Computed values

orthorhombic LiAgSnSbAs (Pmm2, no. 25)
functional: PBE+D3
volume: 25.3 Å³/atom

monoclinic HfSSe (P21/m, no. 11)
functional: rev-vdW-DF2
hole mass (harmonic mean over directions): 0.297 m_e

orthorhombic SiC (carborundum) (Pmma, no. 51), P_Si (next to 4 C), 1 in 16
functional: r2SCAN meta-GGA
remark: doubtful: it includes the strain energy of another functional's geometry
substitution energy: 1.88 eV

ullmannite-type PdSbS (001), 6.3 Å film
functional: r2SCAN meta-GGA
work function: 4.92 eV

A15 Mo3Ga
functional: r2SCAN meta-GGA
lattice constant a: 4.942 Å
observed: a = 4.939 Å (65 K, diffraction)

orthorhombic PtPdSi2 (Pmn21, no. 31)
functional: r2SCAN meta-GGA
remark: doubtful: it includes the strain energy of another functional's geometry
formation energy: -0.61 eV/atom

rhombohedral InAlO3 (11-20) (R3c, no. 161), 10.4 Å film
functional: PBE+D3
computed band gap: 1.72 eV

W (wolfram), (001) film, about 14 Å thick
functional: DFT (PBEsol)
density of states within about 0.2 eV of the Fermi level: 0.717 states/eV per atom

trigonal barium silicide (P-3m1, no. 164), Sr_Ba, 1 in 9
functional: DFT (PBE)
density of states within about 0.4 eV of the Fermi level: 0.321 states/eV per atom

monoclinic ordered GaAs0.2Sb0.8 (010) (Cm, no. 8), 4.3 Å film
functional: DFT (PBEsol)
ionization potential: 4.89 eV

tetragonal CaLaAlO4 (I4mm, no. 107)
functional: DFT (PBEsol)
volume: 12.0 Å³/atom

monoclinic HfVSe4 (P2/m, no. 10), sheet, 2 layers
functional: DFT (PBE)
magnetic moment: 0.19 μB/atom

rhombohedral MoW2N3 (R32, no. 155)
functional: r2SCAN meta-GGA
density of states within about 0.4 eV of the Fermi level: 0.534 states/eV per atom

Fe3Pd (Cmmm), (010) surface, 8.4 Å film
functional: DFT (PBE)
density of states within about 0.2 eV of the Fermi level: 0.816 states/eV per atom
spin polarisation near the Fermi level: -54.10 %
largest spin moment on one atom: 2.864 μB

orthorhombic PdNi (001) (Pmmn, no. 59), 5.4 Å film
functional: vdW-DF-cx
density of states within about 0.2 eV of the Fermi level: 1.904 states/eV per atom
spin polarisation near the Fermi level: -84.49 %
largest spin moment on one atom: 0.883 μB

tetragonal Pd2Si (dipalladium silicide) (I4/mmm, no. 139), Au_Pd, under +1.5% of biaxial strain in the (001) plane, 1 in 16
functional: PET-MAD-S 1.6 (machine-learned potential)
substitution energy: 1.23 eV

monoclinic CoNiSi4 (C2/m, no. 12)
functional: GFN1-xTB (tight binding)
volume: 14.2 Å³/atom

orthorhombic CaZnSnSe4 (Aem2, no. 39)
functional: DFT (PBEsol)
electron effective mass: 0.23 m_e

rhombohedral ZrTiCSe (R3m, no. 160)
functional: RPBE
density of states within about 0.4 eV of the Fermi level: 0.370 states/eV per atom

filled skutterudite LaFe4P12, Al_Fe, 12.5% Al
functional: DFT (PBEsol)
remark: doubtful
density of states within about 0.4 eV of the Fermi level: 0.148 states/eV per atom

orthorhombic Ta2NbC3 (010) (Immm, no. 71), 4.4 Å film
functional: DFT (PBEsol)
remark: doubtful
density of states within about 0.2 eV of the Fermi level: 0.354 states/eV per atom

In6Te3SeS2, sheet
functional: r2SCAN+D4
remark: doubtful: it includes the strain energy of another functional's geometry
energy of mixing from In3Se2S and In3Te2S as such sheets: -2.078 meV/atom

GaP (gallium monophosphide), (110) face, 7.7 Å film
functional: LAK
electron affinity: 3.99 eV
observed: electron affinity = 3.45 eV (single crystal, (110) face, cleaved surface, approximate preliminary value, photoemission)

tetragonal CaPd2Si2 (I4/mmm, no. 139)
functional: WC
density of states within about 0.4 eV of the Fermi level: 0.515 states/eV per atom